Simulation summary

crystal & space group & functional & remark & result & expt. \\
\hline
TaHfBaNaO₆ & F-43m & HSE06 & - & computed minimum vertical gap between the valence and conduction bands 4.43 eV; ρ 7.59 g/cm³; decomposition energy (negative if stable) 11 meV per atom & - \\
olivine-type GaYCaO₄ & - & HSEsol & - & computed minimum vertical gap between the valence and conduction bands 5.37 eV; ρ 4.55 g/cm³; decomposition energy (negative if stable) -13 meV per atom & - \\
SrCu2GeS4 & P3121 & HSE06 & - & computed minimum vertical gap between the valence and conduction bands 2.45 eV; computed band gap in the presence of spin-orbit coupling 2.38 eV & SrCu2GeS4 (trigonal): band gap 2.8 eV \\
ZnNa₂B₂O₅ & P-1 & HSE06 & - & computed minimum vertical gap between the valence and conduction bands 5.52 eV & - \\
Ti₅La₄Pb₄Tl₂O₂₁ & P4/m & HSE06 & - & computed minimum vertical gap between the valence and conduction bands 2.52 eV & - \\
Ac₂Si₂S₇ & P-1 & HSE06 & - & computed minimum vertical gap between the valence and conduction bands 3.65 eV; computed band gap in the presence of spin-orbit coupling 3.57 eV; ρ 4.59 g/cm³; decomposition energy (negative if stable) 6 meV per atom & - \\
wurtzite-derived Zn₂SbN₃ & - & HSE06 & - & computed minimum vertical gap between the valence and conduction bands 1.51 eV; computed band gap in the presence of spin-orbit coupling 1.51 eV & Zn2SbN3 (alloy, P63mc): band gap 1.55 eV (film, 4.25 K, near-band-edge photoluminescence) \\
GeSi₂O₆ & Pnma & r2SCAN & - & computed minimum vertical gap between the valence and conduction bands 4.67 eV & - \\
Al₃InSb₄ & Pmc2₁ & HSE06 & - & computed minimum vertical gap between the valence and conduction bands 1.32 eV & - \\
Ga2O3 & Pnma & PBEsol & - & computed minimum vertical gap between the valence and conduction bands 2.25 eV; computed band gap in the presence of spin-orbit coupling 2.25 eV & Ga2O3 (C2/m): band gap 4.8 eV; Ga2O3 (β, C2/m): smallest direct gap 4.9 eV (ARPES) \\
Al₂BaTe₄ & P2/m & HSE06 & - & computed minimum vertical gap between the valence and conduction bands 2.59 eV; computed band gap in the presence of spin-orbit coupling 2.13 eV & - \\
MgNa₃P₂O₆N & C222₁ & HSE06 & - & computed minimum vertical gap between the valence and conduction bands 5.64 eV & - \\
ZnSb2O4 & Pbcm & HSE06 & - & computed minimum vertical gap between the valence and conduction bands 3.10 eV & - \\
Al₁₀Mg₃Ca₃Te₂₀ & R3 & HSE06 & - & computed minimum vertical gap between the valence and conduction bands 2.26 eV & - \\
NiC₂O₄ & P2₁/c & r²SCAN+U & - & computed minimum vertical gap between the valence and conduction bands 3.95 eV & - \\
NbTaO₅ & Pmc2₁ & HSE06 & - & computed minimum vertical gap between the valence and conduction bands 3.38 eV & - \\
GdCsO₂ & P6₃/mmc & r²SCANh & - & computed minimum vertical gap between the valence and conduction bands 4.04 eV; computed band gap in the presence of spin-orbit coupling 4.01 eV; ρ 7.03 g/cm³; decomposition energy (negative if stable) -53 meV per atom & - \\
MgLi₂SiTe₂Se₂ & Pc & HSE06 & - & computed minimum vertical gap between the valence and conduction bands 2.83 eV; computed band gap in the presence of spin-orbit coupling 2.75 eV & - \\
Sn₅Cu₃Ir₂Zr₄Sc & C2 & HSE06 & - & computed minimum vertical gap between the valence and conduction bands 0.65 eV; computed band gap in the presence of spin-orbit coupling 0.28 eV & - \\
Cs3BS3 & P21/c & HSE06 & - & computed minimum vertical gap between the valence and conduction bands 3.64 eV; computed band gap in the presence of spin-orbit coupling 3.59 eV & - \\
Bi₃LaS₆ & P2₁/m & HSE06 & - & computed minimum vertical gap between the valence and conduction bands 2.05 eV & - \\
InAgGeS₄ & I-4 & HSE06 & - & computed minimum vertical gap between the valence and conduction bands 2.62 eV & - \\
orthorhombic perovskite SnCdO₃ & - & HSE06 & - & computed minimum vertical gap between the valence and conduction bands 2.61 eV; computed band gap in the presence of spin-orbit coupling 2.61 eV; ρ 7.68 g/cm³; decomposition energy (negative if stable) 28 meV per atom & band gap 3.0 eV (powder), density 7.615 g/cm³ (perovskite type, X-ray cell volume) \\
SnCsCl₃ & Pnma & HSE06 & - & computed minimum vertical gap between the valence and conduction bands 1.82 eV; computed band gap in the presence of spin-orbit coupling 1.49 eV; ρ 3.42 g/cm³; decomposition energy (negative if stable) 22 meV per atom & SnCsCl3 (cubic perovskite, Pm-3m): band gap 2.83 eV (powder, 300 K, UV-visible diffuse reflectance); SnCsCl3 (monoclinic, P21/c): density 3.46 g/cm³ (single crystal, X-ray density); SnCsCl3 (phase not stated): optical gap 2.88 eV (optical transmission) \\
Mo₂WTe₆ & Cm & HSE06 & - & computed minimum vertical gap between the valence and conduction bands 1.32 eV; computed band gap in the presence of spin-orbit coupling 1.13 eV & - \\
SeO2 & I4/m & r²SCAN+rVV10 & - & computed minimum vertical gap between the valence and conduction bands 4.40 eV & - \\
Zn3Ga8O3N8HF & Cmc21 & HSE06+D3 & - & computed minimum vertical gap between the valence and conduction bands 2.48 eV; computed band gap in the presence of spin-orbit coupling 2.48 eV; ρ 5.76 g/cm³; decomposition energy (negative if stable) 22 meV per atom & - \\
VZnO₃F & C2/m & HSE06 & - & computed minimum vertical gap between the valence and conduction bands 4.12 eV & - \\
Cm3TaO7 & Pnma & HSE06 & - & computed minimum vertical gap between the valence and conduction bands 4.23 eV & - \\
MoYS₃ & P-31m & HSE06 & - & computed minimum vertical gap between the valence and conduction bands 2.16 eV; computed band gap in the presence of spin-orbit coupling 2.15 eV & - \\
Ti₂Ho₂O₇ pyrochlore & - & HSE06 & 4f levels left out & computed minimum vertical gap between the valence and conduction bands 4.49 eV & - \\
FeTb₇I₁₂ & R-3 & HSE06 & 4f levels left out & computed minimum vertical gap between the valence and conduction bands 0.58 eV & - \\